crystal  symmetry  system  observed  theory  remark  result
Li2H6PtO6  P-3  -  -  r²SCAN+D3(BJ)  without LO-TO splitting  highest optical phonon frequency at Γ 3566 cm⁻¹
MgInNO  Pmc2$_1$  -  -  r²SCANh  -  calculated minimum vertical band gap 1.690 eV
Pd$_3$In  Pm$\bar{3}$m  -1.6% uniaxial strain along [110]  -  mBEEF  -  DOS near E$_F$ (about ±0.2 eV) 0.771 states/eV per atom; mean magnitude of the group velocity on the Fermi surface 3.736 10⁵ m/s; energy relative to the unstrained structure 0.173 meV/atom; axial stress under uniaxial loading (tensile positive) -1.762 GPa
MnCo$_2$Al  Fm$\bar{3}$m  +0.8% biaxial strain in the (001) plane  unstrained MnCo2Al (Fm-3m): saturation moment per atom 0.99 μB (polycrystal, 5 K, SQUID magnetometry)  HSE12s  -  magnetic moment per atom 1.95 μB/atom
LaYAg2  Fm-3m  -  -  PET-OMat-S (machine-learned potential)  -  longitudinal sound velocity v$_l$ (polycrystalline) 3.313 km/s; transverse elastic wave velocity in the polycrystal 1.488 km/s; Θ$_D$ (elastic) 168.1 K
In$_3$Sc$_2$Os  P4/mmm  -  -  rev-vdW-DF2  -  DOS near E$_F$ (about ±0.2 eV) 0.505 states/eV per atom
CaAu$_3$Ga$_2$  Cmmm  -  -  HSE06  -  calculated band gap E$_g$ 0.00 eV
InGa$_2$AlP$_4$  Pm  -  -  HSE06  -  E$_f$ -0.50 eV per atom